silver difluoride in I4/mcm; HSE06; theoretical minimum direct band gap: 1.08 eV; theoretical fundamental gap including spin–orbit effects: 0.92 eV; theoretical E$_g$^dir (with SOC): 0.92 eV; vs observed: AgF2 (alpha-AgF2, Pbca): band gap = 2.2 eV (ceramic, spectroscopic ellipsometry)
Cs$_3$Ca$_2$I$_2$Br$_5$ in I4/mmm; r2SCAN+rVV10; energy above the convex hull: 0.0 meV/atom; cohesion energy: 3.56 eV atom⁻¹; ρ$_{calc}$: 3.90 g cm⁻³; energy of formation including the spin-orbit interaction: -2.127 eV atom⁻¹
Ba$_2$Mn(PO$_4$)$_2$ in P2$_1$/c; r2SCAN+U shifted to the HSE06 gap; index of refraction for b-polarized light (589 nm): 1.69; n (λ = 589 nm, E nearly ⊥ bc): 1.70; RI at 589 nm (7° from the c axis): 1.70
GdCuPb intermetallic in P6$_3$/mmc; r²SCAN; elastic modulus c$_{11}$: 156 GPa; elastic modulus c$_{12}$: 58.1 GPa; elastic modulus c$_{13}$: 48.3 GPa; elastic modulus c$_{33}$: 77.2 GPa; elastic modulus c$_{44}$: 50.8 GPa
Ni3C in Pnma; r²SCAN; spectral width of the hyperbolic regime: 0.00 eV; avg. Im ε$_{inter}$ for λ from 800 to 2500 nm: 52
lanthanum magnesium telluride (La$_5$MgTe$_8$) in I$\bar{4}$; r2SCAN+rVV10; density of states at the Fermi level: 0.49 per eV per atom
Ti$_3$CoZn$_2$ intermetallic in P4/mmm; r²SCAN; unscreened Drude plasma frequency ħω_p: 2.51 eV; minimum unscreened plasma energy over polarizations: 2.17 eV; lowest volume plasmon energy E$_p$: 15.05 eV; solar absorptance of an opaque sample: 47 %; T$_{vis}$ of a 10 nm film: 22 %; spectral width of the hyperbolic regime: 0.00 eV
La$_3$Cu$_2$Sn$_4$ intermetallic in C2/m; r²SCAN; density of states at the Fermi level: 0.35 per eV per atom
Cs$_3$Ba(AsO$_4$)$_2$ in C2/m; r²SCAN; saturation magnetisation μ_0M_s: 0.040 T
Bi6HfO8(PO4)2 in C2; r²SCAN; non-SOC r2SCAN band gap: 3.40 eV
sodium iron niobium selenide (NaFeNbSe$_3$) in P2$_1$/m; r²SCAN; volume per atom: 21.0 Å³ per atom
Ag$_3$Au$_3$Zn$_{10}$ intermetallic in P$\bar{6}$2m; r²SCAN; real part of the relative permittivity at 633 nm: -30; imaginary permittivity ε″ at 633 nm: 24